DFT results

[PBEsol] chromium rhodium nitride Cr3RhN (No. 221), (310) surface plane: electron work function = 4.3 eV
[HSE06+D3] BaTeO3 (P21/m): calculated direct band gap = 3.80 eV, calculated E_g (with SOC) = 3.78 eV, D_calc = 5.80 g/cm³, energy above the lowest-energy combination of other phases = -20 meV/atom; vs experimental value: smallest direct gap = 3.8 eV (powder, diffuse reflectance), band gap = 3.7 eV (powder, diffuse reflectance)
[r2SCAN] ScTi4N5 (I4/m): D_calc = 5.19 g/cm³, energy above the lowest-energy combination of other phases = 16 meV/atom, E_coh per atom = 6.65 eV atom⁻¹, electronic density of states at the Fermi level N(E_F) = 0.40 per eV per atom
[r2SCAN] ZrMoMn (Cmcm), (010) surface: electron work function = 3.8 eV